formula; symmetry; lab value; method; result
RbTl2GaF6; P2_1/c; -; r2SCAN; "calculated direct gap E_g^dir 5.07 eV; bandgap calculated with spin–orbit coupling (SOC) 4.76 eV"
AcTaON2; P1; -; r2SCAN; "calculated direct gap E_g^dir 1.67 eV; bandgap calculated with spin–orbit coupling (SOC) 1.42 eV"
Tl2ReI4Cl2; C2/m; -; HSE06; calculated direct gap E_g^dir 2.07 eV
RbNaPH; P3m1; -; r2SCAN+rVV10; calculated direct gap E_g^dir 1.74 eV
PtS2; R-3m; PtS2 (P-3m1): band gap = 0.7 eV (powder, quoted from Hulliger); GW (G₀W₀@r2SCAN); "calculated direct gap E_g^dir 2.27 eV; quasiparticle residue at the top of the valence band 0.74; QP weight at the CBM 0.76; bandgap calculated with spin–orbit coupling (SOC) 2.14 eV; calculated spin-orbit-corrected direct band-gap energy 2.27 eV"
Ce(SeO3)2; P2_1/c; -; HSE06; "calculated direct gap E_g^dir 2.63 eV; bandgap calculated with spin–orbit coupling (SOC) 2.51 eV; calculated spin-orbit-corrected direct band-gap energy 2.51 eV"
Rb2PdI2Br2; Pmm2; -; r2SCAN+rVV10; "calculated direct gap E_g^dir 1.23 eV; bandgap calculated with spin–orbit coupling (SOC) 1.07 eV"
AuInTe2; I-42m; -; GW (G₀W₀@r2SCAN); "calculated direct gap E_g^dir 2.05 eV; quasiparticle residue at the top of the valence band 0.77; QP weight at the CBM 0.79; bandgap calculated with spin–orbit coupling (SOC) 1.92 eV; calculated spin-orbit-corrected direct band-gap energy 1.92 eV"